W7Zn (Im-3m), (110) face | r2SCAN meta-GGA | r2SCAN E_ads(H2, molecular): -0.73 eV
Cs2LiAlAs2 (Ibam), (010) face | r2SCAN+rVV10 | E_vac − E_VBM (semilocal DFT): 1.47 eV | semi-local DFT electron affinity (EA): -0.24 eV
Fe5Co4Ge (Cmmm), (131) face | r2SCAN meta-GGA | E_surf: 2.5 J m-2
Ti2Si3Se (Cmcm) | r2SCAN+rVV10 | atomic volume: 15 Å³/atom
W3P (P4/nmm), (001) face | r2SCAN meta-GGA | workfunction: 4.8 eV
KCoO (I4/mmm) | r2SCAN meta-GGA | atomic volume: 20 Å³/atom
RbLa2Te3 (P63/mmc) | r2SCAN+rVV10 | enthalpy of formation: -1.8 eV atom⁻¹
hafnium molybdate (HfMo2O8) (P-31c) | r2SCAN+U | net magnetic moment μ: 0.0 μB/atom
tin diselenide (SnSe2) (Fd-3m) | r2SCAN+rVV10 | crystal density: 5.73 g/cm^3 | energy relative to competing phases: 6 meV atom⁻¹ | energy of cohesion: 3.37 eV atom⁻¹; vs expt.: SnSe2 (P-3m1): cohesive energy 3.03 eV per atom (heats of formation); SnSe2 (trigonal, P-3m1): density 6.01 g/cm³
Bi2NbO5Cl (P-1) | r2SCAN+D4 | crystal density: 7.52 g/cm^3 | energy relative to competing phases: 22 meV atom⁻¹
HfCoAs (F-43m) | r2SCAN meta-GGA | shear modulus: 93 GPa | Young modulus: 236 GPa
GdAsO4 (I41/a) | r2SCAN meta-GGA | site magnetic moment (max.): 6.89 μ_B | Js: 0.00 T | E(lowest non-FM order) − E(FM): -1 meV per magnetic atom
CuVMo3S8 (Pnnm) | r2SCAN meta-GGA | bulk modulus B: 69 GPa
InAlO3 (C2/c) | r2SCAN meta-GGA | bulk modulus B: 168 GPa
Zn2BeTe3 (Cmc21) | r2SCAN+rVV10 | crystal density: 5.55 g/cm^3 | energy relative to competing phases: 9 meV atom⁻¹ | energy of cohesion: 2.96 eV atom⁻¹
Tl3Sc5O12 (R-3), neutral O-site vacancy, O-rich growth conditions | r2SCAN meta-GGA | E_form: 2.5 eV
Ni4Zn2AlGe (Pmmm) | r2SCAN meta-GGA | enthalpy of formation: -0.3 eV atom⁻¹
Mn2CoAs3 (P63/mmc) | r2SCAN meta-GGA | crystal density: 6.70 g/cm^3 | energy relative to competing phases: 6 meV atom⁻¹ | energy of cohesion: 3.67 eV atom⁻¹ | N(EF): 0.31 per eV per atom
MgGe(SO4)3 (R3c) | r2SCAN meta-GGA | atomic volume: 13 Å³/atom
LiNiAlBr6 (C2) | r2SCAN meta-GGA (remark: the magnetic order is undecided) | site magnetic moment (max.): 1.55 μ_B | Js: 0.10 T | E(lowest non-FM order) − E(FM): -1 meV per magnetic atom
Pb3Hf2O10 (Pbcn) | HSE06 hybrid DFT | calculated smallest valence-to-conduction band separation at the same k-point: 1.80 eV | calculated Eg^SOC: 1.80 eV
Cu2HgAl2Te5 (C2221) | r2SCAN+rVV10 | enthalpy of formation: -0.3 eV atom⁻¹
La5LuSi12N22 (P4nc) | HSE06 hybrid DFT | crystal density: 5.08 g/cm^3 | energy relative to competing phases: 4 meV atom⁻¹
NbPt3 (Pmmn) | r2SCAN meta-GGA | atomic volume: 16 Å³/atom; vs expt.: NbPt3 (P21/m): volume 15.35 Å³/atom (diffraction)
Zn5Ti4Ta2O18 (R-3) | r2SCANh | net magnetic moment μ: 0.0 μB/atom
Mg4TeSe3 (P-3m1), H interstitial defect | the study of a defect in HSE06 (with r2SCAN+rVV10's lattice and size correction) | EC − ED (HSE06): 0.63 eV | HSE06 defect acceptor level above the VBM: 1.09 eV | HSE06 depth of the defect's deepest level from the nearer band edge: 0.63 eV | H⁺ interstitial formation energy at the valence band edge with respect to gas-phase H2 (HSE06 hybrid functional): 1.35 eV
germanium nitride (Ge3N4) (I-43d), H interstitial defect | r2SCAN meta-GGA (remark: in a cell of 28 atoms, may include the filling of a band) | binding energy of an extra hydrogen atom to the host lattice: -1.79 eV
CsZr2I5 (P-1) | HSE06 hybrid DFT | calculated band gap: 0.8 eV
orthorhombic LaInO3 (Pnma) | HSE06 hybrid DFT | calculated smallest valence-to-conduction band separation at the same k-point: 4.40 eV
Cs8(N3)7(OH) (Pmm2) | r2SCAN meta-GGA | stabilization energy due to electron self-trapping: 1.04 eV | self-trapped electron level depth: 3.38 eV
Ca4AgTe5 (I4/m) | r2SCAN meta-GGA | enthalpy of formation: -1.5 eV atom⁻¹
Cs4Cd6S9 (P1) | r2SCAN meta-GGA | atomic volume: 30 Å³/atom